First-principles data

| formula | symmetry | system | theory | remark | result | experiment |
|---|---|---|---|---|---|---|
| CoPt | - | (112̄0)-oriented film, ≈8-Å-thick layer, film plane {110} in the underlying cubic frame, outermost Co exchanged for Ni | optB88-vdW | - | work function 4.8 eV | - |
| orthorhombic B₂K₃NbO₁₂Ta₂ | Amm2 | - | DFT (r2SCAN) | - | density 4.959 g/cm³; mean distance to the nearest neighbour 1.841 Å; lattice constant a 3.906 Å; lattice constant b 15.28 Å; lattice constant c 8.818 Å; mean distance from Ta to its 6 nearest neighbours 1.978 Å | - |
| ZrTiN2 | P-6m2 | - | DFT-LDA | doubtful | mean Fermi velocity 4.263 10⁵ m/s | - |
| α-quartz SiO2 | P3221 | (0001) surface, 10.9 Å film | PBE+D3(BJ) | - | ionization energy 8.3 eV | SiO2 (amorphous): ionisation energy = 9.4 eV |
| Ag | - | (0001)-oriented film, thickness of about 7 Å, with substitution of the outermost Ag by Cu | DFT (PBE) | - | work function 4.5 eV | - |
| monoclinic BiSb₃Se₃Te₃ | Cm | nanosheet, 2L | PET-OMat-S+D3(BJ) (machine-learned potential) | - | cleavage energy 0.4 J/m² | - |
| triclinic Pd₄S₄Se₃Te | P1 | - | DFT (PBEsol) | - | formation energy -0.3 eV per atom | - |
| GeSi5N8 | Pm | - | WC | - | theoretical widest gap near the Fermi level 4.047 eV; theoretical gap between filled and empty levels 4.047 eV | - |
| cubic perovskite BaO₃Zr | - | point defect Hf_Zr, on 1 of 7 sublattice sites | HSE06@PBE | - | theoretical widest gap near the Fermi level 5.137 eV; theoretical gap between filled and empty levels 5.137 eV | undoped BaO3Zr (cubic perovskite, Pm-3m): band gap = 4.74 eV (UV-visible transmittance) |
| orthorhombic HfSi₄Ti (010) | Amm2 | 5.4 Å thick | DFT (r2SCAN) | doubtful: it includes the strain energy of another functional's geometry | surface energy 2.1 J/m² | - |
| CuPt-ordered AlAs₂Ga (112̄0) | - | 4.1 Å thick | DFT (r2SCAN) | - | electron affinity 3.7 eV | - |
| monoclinic AlInN₆Sc₄ (010) | C2/m | 9.4 Å thick | DFT (r2SCAN) | - | electron affinity 2.3 eV | - |